tetragonal BaTiO3 in P4mm by HSE06 => calculated lowest direct band-gap energy E_dir 3.689 eV; vs experiment: smallest direct gap 3.13 eV (tetragonal, single crystal, 298 K, from k^2 extrapolation, optical absorption edge)
BN in Fmm2, +2% uniaxial strain parallel to [010] by rev-vdW-DF2 => a-axis lattice constant 2.512 angstrom, cell length b 6.689 angstrom, cell length c 4.345 angstrom, mass per unit volume 2.258 g/cm³, average nearest-neighbor distance ⟨dNN⟩ 1.449 angstrom, d_min(N–first shell) 1.449 angstrom; vs experiment: unstrained BN (cubic (β), F-43m): density 3480 kg/m³
Au2CuInSn4 in P2/m, +2.25% uniaxial strain parallel to [100] by PBEsol => average volume per atom 23.1 A^3/atom
rock-salt LaSe by LDA (remark: without LO-TO splitting) => highest optical phonon frequency at Γ 193 cm⁻¹
W6Ag in Fmmm, +1.6% biaxial strain in the (100) plane by PBEsol (remark: doubtful) => E(ε) − E(0) 10.20 meV/atom
NbFe6Ge6 in P6/mmm, spin-unpolarized by PBE => ΔE relative to the FM-initialized calculation 184.0 meV per Fe atom
SbVC2 in R3m by PBE+D3(BJ) => enthalpy of formation 0.78 eV atom⁻¹
Mg6S4TeSe in P3, -2.4% biaxial strain in the (0001) plane by PET-OMat-S (machine-learned potential) => E(ε) − E(0) 7.516 meV/atom, mean biaxial stress (tension positive) -2.037 GPa
In2AlN3 in P3m1, +1% biaxial strain parallel to (0001) by PBE => calculated lowest direct band-gap energy E_dir 0.335 eV
Ga2SeS, sheet by PET-MAD-S 1.6 (machine-learned potential) => enthalpy of formation -0.72 eV atom⁻¹
ordered GeS0.25Se0.5Te0.25 in Pm, under biaxial strain of +2% in the (001) plane, other dimensions fixed by LDA => average electron effective mass 0.23 mₑ
SnPbO2 in Cmc21, under biaxial strain of +4.5% in the (001) plane, other dimensions fixed by vdW-DF-C09 => average electron effective mass 0.26 mₑ
ZnZr2NiIn in Cmmm, under 2.5 GPa by r2SCAN => density of electronic states g(E) within roughly 0.2 eV on either side of the Fermi level 0.536 states/eV per atom
α-LiAlO2 in R-3m, +1% biaxial strain in the (0001) plane by PET-OMat-S (machine-learned potential) => lowest ω_opt(Γ) (< 0 if imaginary) 217.6 cm⁻¹
ordered Ge0.25Si0.75 in P-4m2, -3% biaxial strain parallel to (100) by GFN1-xTB (tight binding) => average volume per atom 21.7 A^3/atom
ordered W0.5Mo0.5S1.75Se0.25 in Pm, -2% uniaxial strain parallel to [010] by WC (remark: doubtful) => average electron effective mass 0.59 mₑ
α-MoO3 by r²SCAN+rVV10 => average volume per atom 12.4 A^3/atom; vs experiment: volume 12.69 Å³/atom (diffraction)
AlPN2, nanosheet by PBE (remark: doubtful) => hole effective mass (harmonic mean over directions) 2.154 mₑ
double perovskite La2CrFeO6 in R-3, [0001] axis strained by -3%, remaining dimensions unchanged by PBE (remark: not the ground state; doubtful) => density of electronic states g(E) within roughly 0.2 eV on either side of the Fermi level 0.783 states/eV per atom, spin polarization ratio near the Fermi energy -18.00 %, largest on-site spin moment 2.639 Bohr magnetons, E(ε) − E(0) 43.43 meV/atom
Ge9Si in R3m, +3% biaxial strain in the (10-10) plane by Tersoff (force field) => average volume per atom 23.4 A^3/atom
AgCo2Ni in P4mm by PET-OMat-S (machine-learned potential) => elastic stiffness c44 83.11 GPa, Poisson's ratio (Voigt–Reuss–Hill average) 0.325, vL (polycrystal) 4.914 km/s, polycrystalline shear wave velocity 2.503 km/s, elastic Debye temperature θD 359.2 K
CeIr2Ga2 in I4/mmm by PBEsol => largest on-site spin moment 0.498 Bohr magnetons
Ti2CoNi3Si6 in Amm2, +2% uniaxial strain parallel to [001] by MACE-MPA-0 (machine-learned potential) (remark: doubtful: it relaxed to a cell whose proportions differ from the given one's by over 8%) => E(ε) − E(0) 2.147 meV/atom, uniaxial stress (tension positive) 2.565 GPa
Pb2TiSnO6 in Fm-3m, -1% uniaxial strain parallel to [110] by PBE => mass per unit volume 8.494 g/cm³, average nearest-neighbor distance ⟨dNN⟩ 2.145 angstrom, d_min(Pb–first shell) 2.789 angstrom, d_max from Pb to its first coordination shell 2.936 angstrom, mean lateral strain ε_lat 0.405 %
trigonal Te in P3221, -0.8% biaxial strain parallel to (0001) by rev-vdW-DF2 => E(ε) − E(0) 0.521 meV/atom, mean biaxial stress (tension positive) -0.297 GPa
Na2GaAlO4 in Pc by SevenNet-0 (machine-learned potential) => incompressibility 75 GPa
bcc Cu by PBEsol => average volume per atom 11.3 A^3/atom; vs experiment: Cu (Fm-3m): volume 11.60 Å³/atom (diffraction)
Cd2HgS2Se in Cm by r2SCAN => lowest ω_opt(Γ) (< 0 if imaginary) 28.99 cm⁻¹
RuCu2Co2 in I4/mmm by r²SCAN+rVV10 => density of electronic states g(E) within roughly 0.2 eV on either side of the Fermi level 0.776 states/eV per atom, spin polarization ratio near the Fermi energy -32.27 %, largest on-site spin moment 1.809 Bohr magnetons
Na4TeO5 in P-1, under 12 GPa by PBE => average electron effective mass 0.48 mₑ
ordered W0.875Mo0.125 in C2/m, +1.5% biaxial strain parallel to (001) by PBE => d_max from Mo to its first coordination shell 2.797 angstrom, (001) out-of-plane strain -1.200 %
ordered Mg0.8Zn0.2Se in C2/m by PBE => enthalpy of formation -1.06 eV atom⁻¹